Simulation summary

Ca3Mo2O7 [Cmc21] | HSE06 | ΔHf -2.52 eV/atom
Nd6RuO12 [R-3] | r2SCAN (remark: 4f moments left out) | largest local moment 1.10 μ_B | μ_0M_s 0.08 T | min(E_non-FM) − EFM 1 meV per magnetic atom
ZrGe2 [Cmcm] | r2SCAN | bulk modulus B 117 GPa
h-MnScO3 | r2SCAN | calculated minimum direct band gap 0.99 eV
Ti4Sn [Imma] | r2SCAN | bulk modulus B 106 GPa
ordered CdTe0.2S0.8(121) [I-4] | r2SCAN+rVV10 | specific surface energy 0.67 J m⁻²
CsCrF4(20-21) [P-62m] | r2SCAN+U | specific surface energy 0.47 J m⁻²
K2SnAs2Se6 [P-3] | r2SCAN+rVV10 | magnetization M 0.00 μB/atom
zircon lutetium orthovanadate | G₀W₀@r2SCAN | min. Eg^dir (G0W0, r2SCAN start) 5.14 eV | smallest vertical gap minus band gap by single-shot GW on r2SCAN orbitals 0.02 eV; vs experiment: band gap 3.76 eV (optical absorption)
FeCo6Ga5 [Cmmm] | r2SCAN | magnetization M 0.00 μB/atom
BaLaF5 [P21/m] | G₀W₀@r2SCAN (with r2SCAN's spin-orbit coupling added) | calculated minimum direct band gap (G0W0+SOC) 11.45 eV | calculated difference between the direct and fundamental band gaps (G0W0+SOC) 0.01 eV
D019 Mn3Ge(10-10) | r2SCAN | E_vac − EF 4.21 eV
Fe5Ga3Ge2 [Cmcm] | r2SCAN+DMFT at 600 K with a fixed double counting, paramagnetic | PM-state E_gap (DMFT) 0.0 eV | maximum DMFT instantaneous local moment √⟨m_z²⟩ 2.06 μ_B | largest PM-state long-lived site magnetic moment along one axis calculated with DMFT 1.16 μ_B
YPd2Al [P63/mmc] | r2SCAN | volume per atom 18.7 Å^3/atom
orthorhombic dimanganese boride(100) [Fddd] | r2SCAN | E_vac − EF 4.48 eV
RbCaPS4 [P21/m], (001) surface | r2SCAN | specific surface energy 0.17 J m⁻²
barium tetragermanate-type BaSi4O9 [P321] | r2SCAN | density ρ 3.98 g/cm^3 | E_compound − E_competing phases 30 meV per atom | crystal binding energy relative to isolated atoms 6.39 eV/atom
AgMnF6 [P-1] | r2SCAN+U | bulk modulus B 34 GPa
AgAl3As2Te2 [P-4m2] | r2SCAN+rVV10 | magnetization M 0.00 μB/atom
Li5PS [P63/mmc] | r2SCAN | elastic shear modulus 37 GPa | Young modulus 85 GPa
Na2NbH6 [I4/mmm] | r2SCAN | density ρ 2.37 g/cm^3 | E_compound − E_competing phases 18 meV per atom | crystal binding energy relative to isolated atoms 2.73 eV/atom
Fe3Co4Ga [Im-3m] | r2SCAN | elastic shear modulus 114 GPa | Young modulus 288 GPa
wurtzite zinc selenide [P63mc] | r2SCAN | calculated band gap 1.92 eV; vs experiment: band gap 2.8 eV (wurtzite)
Tl2BaTe2 [R-3m] | HSE06 | calculated band gap 1.78 eV
ordered MgSe0.8S0.2 [R-3m] | r2SCAN+rVV10 | elastic shear modulus 50 GPa | Young modulus 121 GPa
Cu2MgSiSeS3 [Pmn21] | r2SCAN | ΔHf -0.80 eV/atom
KLi2Sb [Fm-3m] | r2SCAN+rVV10 | volume per atom 22.9 Å^3/atom
monoclinic aluminum niobate(40-1) [C2/m] | r2SCAN | specific surface energy 0.90 J m⁻²
NaSrP3O9·3H2O [P-1] | r2SCAN0 | magnetization M 0.00 μB/atom
HfTaC2 [R-3m] | r2SCAN | elastic shear modulus 220 GPa | Young modulus 528 GPa; vs experiment: HfTaC2 (alloy, Fm-3m): Young's modulus 523.8 GPa
Cu2AlBS4 [I-4] | r2SCAN | magnetization M 0.00 μB/atom
YSb3Se6 [P21/m] | diffusion Monte Carlo on cohesion (with LDA's fixed nodes, against r2SCAN+rVV10) | change in cohesive energy on going from DFT to diffusion QMC -0.23 eV/atom